Compound  Space group  System  Method  Remark  Result  experiment
C8H4F2O2  C2/c  -  DD-r2SCANH+SOC  -  calculated smallest direct gap 7.304 eV  -
orthorhombic Pb2SeTe  Pmn21, No. 31  -  evGW0@PBEsol  -  calculated smallest direct gap 0.867 eV  PbSe0.5Te0.5 (alloy, Fm-3m): band gap 0.3 eV (300 K, optical gap)
monoclinic C7H4BrNS  P21, No. 4  -  rVV10  -  calculated smallest direct gap 2.304 eV  -
AlOBr  Pmmn  -  SCAN  -  calculated smallest direct gap 5.373 eV  -
tetragonal CdH10K6Zn  I-42m, No. 121  -  vdW-DF-C09  -  calculated smallest direct gap 3.625 eV  -
monoclinic BrI3Rb2  C2/m, No. 12  on the lattice of K2I3Br  HSE  -  calculated smallest direct gap 3.009 eV  -
tetragonal Ag2BInS4  I-4, No. 82  -  r²SCAN  -  calculated smallest direct gap 1.721 eV  -
Na2Se5  C2/m  +1.5% shear strain between [001] and [010]  GW (G0W0@HSE06)  -  calculated smallest direct gap 1.944 eV; optical transition energy (median) 3.812 eV  -
triclinic AgCdCuGeSe2Te2  P1, No. 1  +2% uniaxial strain along [010]  r2SCAN0  -  calculated smallest direct gap 1.405 eV  -
trigonal Hg6S5Se  P31m, No. 157  -  B3PW91  doubtful: the run may have ended in a false, metastable or unconverged electronic or spin state  calculated smallest direct gap 0.328 eV  -
KCdCO3H  P-6m2  -  r2SCAN+D3(BJ)  -  calculated smallest direct gap 1.991 eV  -
AlPTe2Se2  P1  -  DD-RSH-CAM  -  calculated smallest direct gap 2.030 eV  -
trigonal Cl6CsHgTl  P312, No. 149  +2% uniaxial strain along [11-20]  HSE  -  calculated smallest direct gap 3.334 eV; strain energy per atom 0.206 meV atom⁻¹; uniaxial stress (tension positive) 0.113 GPa  -
orthorhombic Cl3IO8Rb4  Imm2, No. 44  +1% uniaxial strain along [010]  HSE  -  calculated smallest direct gap 3.109 eV  -
tetragonal Al2HgO4  P-42m, No. 111  -  HSE  -  calculated smallest direct gap 3.123 eV  -
orthorhombic LuNO2Zr  I212121, No. 24  at 8 GPa  r²SCAN  -  calculated smallest direct gap 3.191 eV  -
Pb2CdHgSe4  P3m1  -  PBE0  -  calculated smallest direct gap 1.863 eV  -
triclinic C14H4S12  P-1, No. 2  -  MS0  -  calculated smallest direct gap 1.632 eV  -
triclinic C12H4I4Se2S4  P-1, No. 2  at 8 GPa  HSE  -  calculated smallest direct gap 0.226 eV  -
orthorhombic Ga3InPSb3  Amm2, No. 38  -3% biaxial strain in the (100) plane  HSE  -  calculated smallest direct gap 0.502 eV; optical transition energy (median) 4.070 eV  -
rhombohedral BiCsSSe  R3m, No. 160  -0.8% biaxial strain in the (0001) plane  r2SCAN+SOC  -  calculated smallest direct gap 1.364 eV  -
Li2SnGeS4  Cm  -1.5% biaxial strain in the (100) plane, other dimensions held  GGA-PBEsol  -  calculated smallest direct gap 1.896 eV  -
epsilon-Bi2O3  Pccn  -1% uniaxial strain along [100]  evGW0@PBEsol  -  calculated smallest direct gap 3.202 eV; optical transition energy (median) 6.940 eV  unstrained Bi2O3 (β, tetragonal, P-421c): band gap 2.58 eV
cinnabar cadmium(II) telluride  -  +3.6% shear strain between [11-20] and [0001]  HSE  -  calculated smallest direct gap 0.905 eV; optical transition energy (median) 4.064 eV  unstrained CdTe (F-43m): band gap 1.45 eV (bulk)